Simulation summary

r2SCAN meta-GGA run on V12Mo3C14 (P63/mcm) finished: volume = 9.6 Å³/atom
r2SCAN meta-GGA run on K3RuO3 (P4_2/mnm) finished: volume = 18.3 Å³/atom
r2SCAN meta-GGA run on Ca2FeNbO6 (C2/c) finished: volume = 11.7 Å³/atom
LAK run on CaZn2P2 (P-3m1) finished: volume = 19.6 Å³/atom; vs observed: volume = 19.31 Å³/atom (diffraction)
r2SCAN meta-GGA run on MgB2N2 (R-3m) finished: volume = 7.2 Å³/atom
HSE06+D3 run on C28H26O4N8S14 (P-1) finished: volume = 12.6 Å³/atom
r2SCAN meta-GGA run on SrMnO2 (Cmc2_1) finished: volume = 14.5 Å³/atom
r2SCAN+rVV10 run on Cu2Fe2WS5 (P-1) finished: volume = 17.5 Å³/atom
r2SCAN meta-GGA run on Sc4Ni2In3Si (Pmma) finished: volume = 19.4 Å³/atom
r2SCAN+rVV10 run on ZrRuP2 (Pnma) finished: volume = 15.8 Å³/atom
r2SCAN meta-GGA run on yttrium zirconate (P1) finished: volume = 13.1 Å³/atom
r2SCAN meta-GGA run on boron thiophosphate (I-4) finished: volume = 19.1 Å³/atom; vs observed: BPS4 (I222): volume = 22.15 Å³/atom (diffraction)
r2SCAN+rVV10 run on VOSe (Pnma) finished: volume = 14.6 Å³/atom
r2SCAN+U run on CuCo2O3 (P6_3mc) finished: volume = 10.6 Å³/atom
r2SCAN meta-GGA run on LiZr2S3 (C2/m), spin polarization neglected finished: volume = 17.5 Å³/atom
r2SCAN meta-GGA run on spinel tin nitride (Fd-3m) finished: volume = 13.2 Å³/atom